First-principles data

| crystal | space group | system | functional | remark | result | observed |
|---|---|---|---|---|---|---|
| CaCoZn3 | Pm-3m | at 15 GPa | DFT-PBEsol | - | N(E) within ~0.2 eV of E_F 0.398 states/eV per atom | - |
| MnCo2Ge | Fm-3m | - | DFT-HSE06 | - | N(E) within ~0.2 eV of E_F 0.440 states/eV per atom; spin polarization near the Fermi level -24.01 %; maximum atom-resolved spin moment 3.633 μ_B | ordered moment = 3.25 μB (for Mn, XMCD) |
| BaMgAg2Al | I-4m2 | +0.5% uniaxial strain along [110] | DFT-PBEsol | - | N(E) within ~0.2 eV of E_F 0.566 states/eV per atom; E_strain 0.066 meV atom⁻¹; applied uniaxial stress (σ > 0 for tension) 0.159 GPa | - |
| BaMgCu5P2 | P4/mmm, #123 | on the lattice of BaMgNi5P2 | DFT-r2SCAN | doubtful | N(E) within ~0.2 eV of E_F 0.223 states/eV per atom | - |
| Nb3TiGe2Sn2 | P3m1, #156 | - | DFT-r2SCAN | - | N(E) within ~0.2 eV of E_F 0.470 states/eV per atom; modulus of rigidity (Hill average) 51.55 GPa; Hill-averaged Young's modulus 136.1 GPa; elastic modulus C11 153.7 GPa; elastic modulus C12 104.6 GPa; elastic modulus C13 109.7 GPa | - |
| YPt3Ge | P4mm, #99 | - | r2SCAN+rVV10 | - | N(E) within ~0.2 eV of E_F 0.396 states/eV per atom | - |
| Sn3Ge2 | Cm | +1.2% shear strain between [100] and [010] | DFT-HSE06 | - | N(E) within ~0.2 eV of E_F 0.367 states/eV per atom | - |
| ZrTaW2C4 | C2/m, #12 | at 1.5 GPa | M11-L | - | N(E) within ~0.2 eV of E_F 0.227 states/eV per atom | - |
| La6Al2NO | Fm-3m, #225 | -3% biaxial strain in the (110) plane | revTPSS | doubtful | N(E) within ~0.2 eV of E_F 0.449 states/eV per atom | - |
| LuNiGa5 | P4/mmm, #123 | +4.5% biaxial strain in the (001) plane, other dimensions held | DFT-HSE06 | - | N(E) within ~0.2 eV of E_F 0.352 states/eV per atom; E_strain 39.39 meV atom⁻¹; average in-plane normal stress (+ tensile, − compressive) 7.378 GPa | - |
| KNi2Se2 | I4/mmm | - | vdW-DF3-opt1 | - | N(E) within ~0.2 eV of E_F 1.088 states/eV per atom | - |
| Ti5Mo4Ru | P4/mmm, #123 | - | DFT-PBEsol | - | N(E) within ~0.2 eV of E_F 1.256 states/eV per atom | - |